[Boltzmann equation in r2SCAN+U] monoclinic Cu2CoSiO5 (space group C2/m) (remark: without scattering by spins): ratio of the best direction's lattice thermal conductivity to the worst's at 300 K by the Boltzmann equation in r2SCAN+U = 2.33, lattice thermal conductivity in its worst direction at 300 K by the Boltzmann equation in r2SCAN+U = 2.36 W/(m K), mean lattice thermal conductivity in r2SCAN+U at 300 K = 3.69 W/(m K)
[Boltzmann equation in r2SCAN+U] tetragonal TaVO4 (space group I4_1md) (remark: without scattering by spins): ratio of the best direction's lattice thermal conductivity to the worst's at 300 K by the Boltzmann equation in r2SCAN+U = 1.05, lattice thermal conductivity in its worst direction at 300 K by the Boltzmann equation in r2SCAN+U = 10.98 W/(m K), mean lattice thermal conductivity in r2SCAN+U at 300 K = 11.3 W/(m K)
[Boltzmann equation in r2SCAN+U] cubic Mg3NiO4 (space group Pm-3m) (remark: without scattering by spins): ratio of the best direction's lattice thermal conductivity to the worst's at 300 K by the Boltzmann equation in r2SCAN+U = 1.00, mean lattice thermal conductivity in r2SCAN+U at 300 K = 38.1 W/(m K)
[Boltzmann equation in r2SCAN+U] monoclinic LiNiTiO4 (space group C2/c) (remark: without scattering by spins): ratio of the best direction's lattice thermal conductivity to the worst's at 300 K by the Boltzmann equation in r2SCAN+U = 1.73, lattice thermal conductivity in its worst direction at 300 K by the Boltzmann equation in r2SCAN+U = 6.57 W/(m K), mean lattice thermal conductivity in r2SCAN+U at 300 K = 8.18 W/(m K)
[Boltzmann equation in r2SCAN+U] β-NiUO4 (remark: without scattering by spins): ratio of the best direction's lattice thermal conductivity to the worst's at 300 K by the Boltzmann equation in r2SCAN+U = 1.24, lattice thermal conductivity in its worst direction at 300 K by the Boltzmann equation in r2SCAN+U = 5.84 W/(m K), mean lattice thermal conductivity at 300 K by the Boltzmann equation in r2SCAN+U = 6.77 W/(m K)
[Boltzmann equation in r2SCAN+U] spinel CdFe2O4 (remark: without scattering by spins): ratio of the best direction's lattice thermal conductivity to the worst's at 300 K by the Boltzmann equation in r2SCAN+U = 1.00, lattice thermal conductivity in its worst direction at 300 K by the Boltzmann equation in r2SCAN+U = 10.24 W/(m K), mean lattice thermal conductivity in r2SCAN+U at 300 K = 10.2 W/(m K)
[Boltzmann equation in r2SCAN+U] 3R-CuFeO2 (remark: without scattering by spins): ratio of the best direction's lattice thermal conductivity to the worst's at 300 K by the Boltzmann equation in r2SCAN+U = 1.92, lattice thermal conductivity in its worst direction at 300 K by the Boltzmann equation in r2SCAN+U = 16.97 W/(m K), mean lattice thermal conductivity at 300 K by the Boltzmann equation in r2SCAN+U = 22.19 W/(m K), mean lattice thermal conductivity in r2SCAN+U at 300 K in grains of 50 nm = 9.6 W/(m K); vs experiment: thermal conductivity 8.6 W/(m K) (301 K)
[Boltzmann equation in r2SCAN+U] monoclinic FePO4·H2O (space group C2/c) (remark: without scattering by spins): ratio of the best direction's lattice thermal conductivity to the worst's at 300 K by the Boltzmann equation in r2SCAN+U = 1.65, lattice thermal conductivity in its worst direction at 300 K by the Boltzmann equation in r2SCAN+U = 4.17 W/(m K), mean lattice thermal conductivity in r2SCAN+U at 300 K = 5.81 W/(m K)
[Boltzmann equation in r2SCAN+U] 12R-Ba4CeMn3O12 (remark: without scattering by spins): ratio of the best direction's lattice thermal conductivity to the worst's at 300 K by the Boltzmann equation in r2SCAN+U = 1.04, lattice thermal conductivity in its worst direction at 300 K by the Boltzmann equation in r2SCAN+U = 2.80 W/(m K), mean lattice thermal conductivity at 300 K by the Boltzmann equation in r2SCAN+U = 2.88 W/(m K)
[Boltzmann equation in r2SCAN+U] triclinic ZnFeSn2O6 (space group P1) (remark: without scattering by spins): ratio of the best direction's lattice thermal conductivity to the worst's at 300 K by the Boltzmann equation in r2SCAN+U = 1.34, lattice thermal conductivity in its worst direction at 300 K by the Boltzmann equation in r2SCAN+U = 5.57 W/(m K), mean lattice thermal conductivity in r2SCAN+U at 300 K = 6.60 W/(m K)
[Boltzmann equation in r2SCAN+U] cubic HgFe2O4 (space group Fd-3m) (remark: without scattering by spins): ratio of the best direction's lattice thermal conductivity to the worst's at 300 K by the Boltzmann equation in r2SCAN+U = 1.00, lattice thermal conductivity in its worst direction at 300 K by the Boltzmann equation in r2SCAN+U = 3.87 W/(m K), mean lattice thermal conductivity in r2SCAN+U at 300 K = 3.87 W/(m K)
[Boltzmann equation in r2SCAN+U] Cu2NiO4 (space group C2/c) (remark: without scattering by spins): ratio of the best direction's lattice thermal conductivity to the worst's at 300 K by the Boltzmann equation in r2SCAN+U = 1.27, lattice thermal conductivity in its worst direction at 300 K by the Boltzmann equation in r2SCAN+U = 7.17 W/(m K), mean lattice thermal conductivity in r2SCAN+U at 300 K = 8.23 W/(m K)
[Boltzmann equation in r2SCAN+U] rhombohedral NiGe(BO3)2 (space group R-3) (remark: without scattering by spins): ratio of the best direction's lattice thermal conductivity to the worst's at 300 K by the Boltzmann equation in r2SCAN+U = 1.36, lattice thermal conductivity in its worst direction at 300 K by the Boltzmann equation in r2SCAN+U = 17.50 W/(m K), mean lattice thermal conductivity in r2SCAN+U at 300 K = 21.72 W/(m K)
[Boltzmann equation in r2SCAN+U] ScMoO2 (space group C2/c) (remark: without scattering by spins): ratio of the best direction's lattice thermal conductivity to the worst's at 300 K by the Boltzmann equation in r2SCAN+U = 1.38, lattice thermal conductivity in its worst direction at 300 K by the Boltzmann equation in r2SCAN+U = 20.27 W/(m K), mean lattice thermal conductivity in r2SCAN+U at 300 K = 23.16 W/(m K)
[Boltzmann equation in r2SCAN+U] monoclinic LiV(HAsO4)(AsO4) (space group Pc) (remark: without scattering by spins): ratio of the best direction's lattice thermal conductivity to the worst's at 300 K by the Boltzmann equation in r2SCAN+U = 1.37, lattice thermal conductivity in its worst direction at 300 K by the Boltzmann equation in r2SCAN+U = 2.44 W/(m K), mean lattice thermal conductivity in r2SCAN+U at 300 K = 2.79 W/(m K)
[Boltzmann equation in r2SCAN+U] orthorhombic NiGa2O4 (space group Imma) (remark: without scattering by spins): ratio of the best direction's lattice thermal conductivity to the worst's at 300 K by the Boltzmann equation in r2SCAN+U = 1.04, lattice thermal conductivity in its worst direction at 300 K by the Boltzmann equation in r2SCAN+U = 35.34 W/(m K), mean lattice thermal conductivity at 300 K by the Boltzmann equation in r2SCAN+U = 35.93 W/(m K), mean lattice thermal conductivity in r2SCAN+U at 300 K in grains of 20 nm = 6.66 W/(m K); vs experiment: NiGa2O4 (alloy, Fd-3m): thermal conductivity 9 W/(m K) (film, 50 nm, 295 K, time-domain thermoreflectance)
[Boltzmann equation in r2SCAN+U] alpha-Cu3V2O8 (remark: without scattering by spins): ratio of the best direction's lattice thermal conductivity to the worst's at 300 K by the Boltzmann equation in r2SCAN+U = 2.84, lattice thermal conductivity in r2SCAN+U at 300 K in the worst direction = 1.45 W/(m K), mean lattice thermal conductivity at 300 K by the Boltzmann equation in r2SCAN+U = 2.82 W/(m K)
[Boltzmann equation in r2SCAN+U] spinel Ni2GeO4 (remark: without scattering by spins): ratio of the best direction's lattice thermal conductivity to the worst's at 300 K by the Boltzmann equation in r2SCAN+U = 1.00, lattice thermal conductivity in its worst direction at 300 K by the Boltzmann equation in r2SCAN+U = 36.94 W/(m K), mean lattice thermal conductivity at 300 K by the Boltzmann equation in r2SCAN+U = 36.94 W/(m K), mean lattice thermal conductivity in r2SCAN+U at 300 K in grains of 20 nm = 7.82 W/(m K)
[Boltzmann equation in r2SCAN+U] Mn2SnO4 (space group P4322) (remark: without scattering by spins): ratio of the best direction's lattice thermal conductivity to the worst's at 300 K by the Boltzmann equation in r2SCAN+U = 1.08, lattice thermal conductivity in its worst direction at 300 K by the Boltzmann equation in r2SCAN+U = 10.06 W/(m K), mean lattice thermal conductivity at 300 K by the Boltzmann equation in r2SCAN+U = 10.33 W/(m K)
[Boltzmann equation in r2SCAN+U] tetragonal CdNi2O4 (space group I4_1/amd) (remark: without scattering by spins): ratio of the best direction's lattice thermal conductivity to the worst's at 300 K by the Boltzmann equation in r2SCAN+U = 1.38, lattice thermal conductivity in its worst direction at 300 K by the Boltzmann equation in r2SCAN+U = 6.96 W/(m K), mean lattice thermal conductivity in r2SCAN+U at 300 K = 8.73 W/(m K)
[Boltzmann equation in r2SCAN+U] inverse spinel NiFe2O4 (space group Imma) (remark: without scattering by spins): ratio of the best direction's lattice thermal conductivity to the worst's at 300 K by the Boltzmann equation in r2SCAN+U = 1.08, lattice thermal conductivity in its worst direction at 300 K by the Boltzmann equation in r2SCAN+U = 27.79 W/(m K), mean lattice thermal conductivity in r2SCAN+U at 300 K = 29.1 W/(m K); vs experiment: NiFe2O4 (Fd-3m): thermal conductivity 12.3 W/(m K) (polycrystal, 93.3% dense, 300 K, laser flash diffusivity)
[Boltzmann equation in r2SCAN+U] CuTi2O5 (space group C2/c) (remark: without scattering by spins): ratio of the best direction's lattice thermal conductivity to the worst's at 300 K by the Boltzmann equation in r2SCAN+U = 1.41, lattice thermal conductivity in its worst direction at 300 K by the Boltzmann equation in r2SCAN+U = 4.77 W/(m K), mean lattice thermal conductivity in r2SCAN+U at 300 K = 5.45 W/(m K)
[Boltzmann equation in r2SCAN+U] cubic Co4InO8 (space group F-43m) (remark: without scattering by spins): ratio of the best direction's lattice thermal conductivity to the worst's at 300 K by the Boltzmann equation in r2SCAN+U = 1.07, lattice thermal conductivity in its worst direction at 300 K by the Boltzmann equation in r2SCAN+U = 17.41 W/(m K), mean lattice thermal conductivity in r2SCAN+U at 300 K = 18.0 W/(m K)
[Boltzmann equation in r2SCAN+U] triclinic Cu3(PO4)2 (space group P-1) (remark: without scattering by spins): ratio of the best direction's lattice thermal conductivity to the worst's at 300 K by the Boltzmann equation in r2SCAN+U = 2.28, lattice thermal conductivity in its worst direction at 300 K by the Boltzmann equation in r2SCAN+U = 2.97 W/(m K), mean lattice thermal conductivity at 300 K by the Boltzmann equation in r2SCAN+U = 5.08 W/(m K), mean lattice thermal conductivity in r2SCAN+U at 300 K in grains of 20 nm = 2.61 W/(m K)